DFT results

MoAg (space group P21/m); PBEsol; bulk modulus: 179 GPa
Sn₂CGe (space group R3m); MACE-MPA-0 (machine-learned potential); bulk modulus: 73 GPa
Ti₂ZrHf₂N₅ (space group I4/mmm); PET-OMat-S (machine-learned potential); bulk modulus: 247 GPa
CuPtCo (space group P3m1); EAM (force field); bulk modulus: 169 GPa
SiGe₇ (space group P-43m); AM05; bulk modulus: 69 GPa
W3Mo2Si10 (space group C2/m); PET-OMAD-S (machine-learned potential); bulk modulus: 209 GPa
PbSnK₈I₁₂ (space group P2/m); PET-OMat-S+D3(BJ) (machine-learned potential); bulk modulus: 13 GPa
AlCrMo (space group I4mm); SevenNet-l3i5 (machine-learned potential); bulk modulus: 171 GPa
SnHfGe₄Si₂O₁₆ (space group C2/m); MACE-MPA-0 (machine-learned potential); bulk modulus: 215 GPa
Bi₃Ga₂In (space group I-4m2); PET-OMat-S (machine-learned potential); bulk modulus: 33 GPa
SnSi₁₁ (space group Cm); PBEsol; bulk modulus: 87 GPa
ZrGeO4 (space group Cmmm); rigid-ion Morse (force field); bulk modulus: 275 GPa [expt.: ZrGeO4 (I41/a): bulk modulus 238 GPa (high-pressure angle-dispersive powder X-ray diffraction)]